Calculated properties

According to DFT (LDA), Os2P2NCl [Pc, no. 7] has an average volume per atom of 13.6 A^3/atom.
At the LAK level, TaVCSi [R3m, no. 160] (+2% uniaxial strain along [0001]) shows a density of electronic states g(E) within roughly 0.2 eV on either side of the Fermi level of 0.882 states/eV per atom and a mean magnitude of the group velocity on the Fermi surface of 3.466 10⁵ m/s.
According to MACE-MPA-0 (machine-learned potential), Fe6CoNi5 [P4/mmm] (+3% biaxial strain in the (001) plane, other dimensions held) has an energy relative to the unstrained structure of 21.11 meV/atom and an avg. in-plane stress (+ = tension) of 9.120 GPa.
At the DFT-PBEsol level, Ni6PtFe [P4/mmm, no. 123] (+2.25% shear strain between [100] and [001]) shows a net magnetic moment μ of 0.86 μ_B/atom.
According to PBEsol+D3, sellaite (MgF2) has a conduction-band effective mass of 0.52 m0.
At the HSE06@PBE level, SnZrS3Se [P3m1, no. 156] (-0.75% biaxial strain in the (0001) plane) shows a computed bandgap of 1.24 eV.
At the DFT-PBEsol level, Ba3B2As4 [P212121, no. 19] (+1% biaxial strain in the (010) plane) shows an average volume per atom of 30.5 A^3/atom.
At the SevenNet-0 (machine-learned potential) level, Ti3WGe8 [Amm2] (remark: doubtful: it relaxed to a cell whose proportions differ from the given one's by over 8%) shows a bulk elastic modulus of 121 GPa.
According to SCAN, RuGe2 [Cmce, no. 64] has a density of electronic states g(E) within roughly 0.4 eV on either side of the Fermi level of 0.558 states/eV per atom.
At the PET-OMat-S (machine-learned potential) level, NbHfO4 [P-4m2, no. 115] shows an average volume per atom of 11.1 A^3/atom.
At the DFT (r2SCAN) level, TiO2 [P3121, no. 152] (+1% uniaxial strain along [11-20]) shows an average volume per atom of 19.7 A^3/atom. In experiments on unstrained TiO2 (P42/mnm), the volume is 10.41 Å³/atom (diffraction).
According to PBE+D3(BJ), Ga4TeSe2S [R3m] has a conduction-band effective mass of 0.11 m0.
According to r²SCAN+D4, ordered AlTe0.25Se0.25S0.5 [P3m1, no. 156] (+3% uniaxial strain along [11-20]) has a hole conductivity effective mass (directional harmonic mean) of 0.308 m0.
At the optB86b-vdW level, PtMn [P4/mmm] (remark: doubtful: the run may have ended in a false, metastable or unconverged electronic or spin state) shows a density of electronic states g(E) within roughly 0.4 eV on either side of the Fermi level of 0.611 states/eV per atom and a maximum local spin moment of 3.484 Bohr magnetons. Experimentally, it has an ordered moment of 4.3 μB (tetragonal, for Mn, 290 K).
According to DFT-PBEsol, NaAgCl2 [R-3m, no. 166] has a formation energy of -1.13 eV atom⁻¹.
According to DFT-PBEsol, Ta2HfSrO8 [Cm, no. 8] (+0.75% biaxial strain in the (001) plane) has a longest O bond length in the first coordination shell of 2.134 Å and a strain component in the direction normal to (001) of 0.112 %.
According to rev-vdW-DF2, Ge2As2Te5 [P-3m1, no. 164] (remark: doubtful: the gap is so narrow that the bands may be inverted) has a conduction-band effective mass of 0.06 m0.
At the CHGNet 0.3.0 (machine-learned potential) level, ordered In0.25Ga0.5Al0.25P [Pm, no. 6] (+0.5% biaxial strain in the (010) plane) shows an energy relative to the unstrained structure of 0.296 meV/atom and an avg. in-plane stress (+ = tension) of 0.395 GPa.
According to GLLB-SC, ZnHgCdS3 [P3m1, no. 156] has a computed bandgap of 1.52 eV.
At the DFT-PBEsol level, Ga2Zn3Au3 [Amm2, no. 38] shows an average volume per atom of 15.9 A^3/atom.
At the DFT-PBE level, Ni2HoPrP4 [Immm, no. 71] shows a formation energy of -0.95 eV atom⁻¹.
According to DFT-PBEsol, LaN [Fm-3m] (on the lattice of LaO) has a density of electronic states g(E) within roughly 0.2 eV on either side of the Fermi level of 0.239 states/eV per atom, a mean magnitude of the group velocity on the Fermi surface of 4.105 10⁵ m/s, an isotropic shear modulus μ (Hill approximation) of 74.66 GPa, a Young's modulus (Voigt–Reuss–Hill average) of 196.1 GPa, an elastic stiffness c11 of 305.9 GPa and an elastic stiffness c12 of 109.8 GPa.
At the DFT (r2SCAN) level, WMoN [Imma] (+4.5% shear strain between [100] and [001]) shows a density of electronic states g(E) within roughly 0.2 eV on either side of the Fermi level of 0.482 states/eV per atom.
At the PBEsol0 level, cubic SnCaO3 shows a computed bandgap of 3.72 eV. Experimentally, SnCaO3 (orthorhombic perovskite) has a band gap of 4.4 eV.
At the MACE-MPA-0 (machine-learned potential) level, Ru5Nb2Ti3 [P2/m, no. 10] (+0.8% uniaxial strain along [100]) shows an energy relative to the unstrained structure of 0.574 meV/atom and an applied uniaxial stress (σ > 0 for tension) of 1.513 GPa.
At the DFT (LDA) level, IrPt [R-3m] (+3% biaxial strain in the (10-10) plane) shows an average volume per atom of 14.7 A^3/atom.
At the LAK level, Ga2Ni9Nb [P4/mmm, no. 123] (+2% biaxial strain in the (001) plane, other dimensions held) shows a computed bandgap of 0.00 eV.
At the PET-OMat-S (machine-learned potential) level, Ga4N3P [P3m1] shows an average volume per atom of 13.7 A^3/atom.
At the DFT-PBEsol level, ordered Sn0.25Si0.75 [Fmm2, no. 42] shows an average volume per atom of 24.5 A^3/atom.
At the SevenNet-0 (machine-learned potential) level, NiFe [P-6m2] shows an average volume per atom of 11.2 A^3/atom. When NiFe (P4/mmm) is measured, the volume is 11.49 Å³/atom (diffraction).
According to rev-vdW-DF2, FeMnBr6 [R3, no. 146] (+2.4% biaxial strain in the (0001) plane) has a unit-cell edge length a of 6.531 Å, a c of 17.78 Å, a crystal density of 4.477 g/cc, a mean nearest-neighbor separation of 2.514 Å, a minimum first-shell distance around Br of 2.506 Å and a longest Br bond length in the first coordination shell of 2.571 Å.
At the DFT-PBEsol level, a 2D form of ordered TiCl1.5Br1.5 (+2% biaxial strain in its plane) shows a maximum local spin moment of 0.739 Bohr magnetons, an energy relative to the unstrained structure of 2.355 meV/atom and a mean normal membrane stress (tension positive) of 0.685 N/m.